DFT (PBEsol) predicts that zinc metasilicate ilmenite has a static dielectric constant κ of 13.2.
r2SCAN meta-GGA predicts that TiPbF6 (Fm-3m) (under uniaxial strain of -1.5% in the [001] direction) has a static dielectric constant κ of 12.1.
DFT (PBEsol) predicts that Na2Li2CaP2 (R-3m) (-0.8% uniaxial strain along [1-100]) (remark: doubtful) has a static dielectric constant κ of 15.8.
DFT (PBEsol) predicts that NaIBr2 (C2/m) (remark: doubtful) has a static dielectric constant κ of 7.8.
DFT (PBEsol) predicts that LaSeO3Cl (P2_1/m) has a static dielectric constant κ of 9.4.
DFT (PBEsol) predicts that SnCuLa3Se7 (P6_3) (biaxially strained by +1.2% in the (0001) plane) has a static dielectric constant κ of 18.3.
DFT (PBEsol) gives HgMgTe2 (I-42d) (remark: doubtful) a static dielectric constant κ of 13.6.
r2SCAN meta-GGA gives AlGa2InO6 (R-3) (biaxially strained by +0.75% in the (0001) plane) a static dielectric constant κ of 13.5.
DFT (PBEsol) predicts that In2ZnS2Te2 (P1) (remark: doubtful) has a static dielectric constant κ of 12.3.
DFT (PBEsol) gives indium tantalate (P2_1/c) a static dielectric constant κ of 21.6.
DFT (PBEsol) gives PbSnAu2Ag2O4 (C2) ((001)-plane biaxial strain: +1%, cell clamped out of plane) (remark: doubtful) a static dielectric constant κ of 15.9.
r2SCAN meta-GGA predicts that NbLaBa2O6 (C2/m) has a static dielectric constant κ of 47.5. When it is measured, the static permittivity is 45 (Hakki-Coleman resonator).
r2SCAN meta-GGA gives NaRb2AsF6 (Fm-3m) a static dielectric constant κ of 9.0.
DFT (PBEsol) predicts that SnBa6S8 (Fm-3m) (remark: doubtful) has a static dielectric constant κ of 13.1.
DFT (PBEsol) predicts that BNbO4 (F-43m) (+2% biaxial strain in the (001) plane) has a static dielectric constant κ of 5.6.
DFT-LDA predicts that Mg5CaAs4 (P-3m1) (remark: doubtful) has a static dielectric constant κ of 18.9.
DFT (PBEsol) gives K3RbBeAs2 (R3m) (on the lattice of K3RbBeP2) (remark: doubtful) a static dielectric constant κ of 7.9.
DFT (PBEsol) gives GaGeO3 (P-31m) (uniaxially strained by -3.6% along [11-20], zero transverse strain) a static dielectric constant κ of 9.6.
DFT (PBEsol) predicts that lithium oxide (Pnma) (under uniaxial strain of -1% in the [010] direction) has a static dielectric constant κ of 13.7. Experiment gives unstrained Li2O (Fm-3m) a static permittivity of 6 (at 7-15 GHz, before irradiation, microwave cavity perturbation).
r2SCAN+D4 gives Ba4SeTe3 (Pmmm) a static dielectric constant κ of 12.3.
DFT (PBEsol) gives Cu2SiS3 (Cmc21) (+2.25% biaxial strain in the (010) plane, other dimensions held) (remark: doubtful) a static dielectric constant κ of 11.3.
r2SCAN+D3(BJ)-ATM gives ZrSnO4 (Cmmm) a static dielectric constant κ of 18.2.
DFT (PBEsol) predicts that GaBiO2S (P4mm) has a static dielectric constant κ of 26.9.
r2SCAN meta-GGA gives YLaK2O4 (P2/m) (+2.25% shear, axes [010] and [001]) a static dielectric constant κ of 16.1.
DFT (PBEsol) predicts that PbBaF4 (P4/mmm) (remark: doubtful) has a static dielectric constant κ of 30.2.
DFT (PBEsol) predicts that Sc3LuS4F4 (I4mm) (remark: doubtful) has a static dielectric constant κ of 21.0.
DFT (PBEsol) predicts that CdSiF6 (R-3) (lattice parameters set to HgSiF6 values) has a static dielectric constant κ of 5.6.
DFT (PBEsol) predicts that YAlF6 (Fm-3m) has a static dielectric constant κ of 5.4.
DFT (PBEsol) gives Be2PN3 (Cmc21) (-0.75% uniaxial strain along [001]) a static dielectric constant κ of 8.9.
DFT (PBEsol) gives BiCa2SbO6 (R-3) (at a pressure of 2 GPa) a static dielectric constant κ of 22.1.
DFT (PBEsol) gives half-Heusler TiCoAs (F-43m) a static dielectric constant κ of 29.1.
DFT (PBEsol) predicts that Ti4CdZnO10 (Amm2) has a static dielectric constant κ of 12.3.